| formula | symmetry | experimental value | method | result |
|---|---|---|---|---|
| rock-salt ScAs | Fm-3m | volume 20.39 Å³/atom (diffraction) | PBEsol | cell volume per atom 19.8 A^3/atom |
| Bi$_3$Sr$_2$ | Pnna, orthorhombic | - | r²SCAN | calculated band gap E$_g$ 0.00 eV |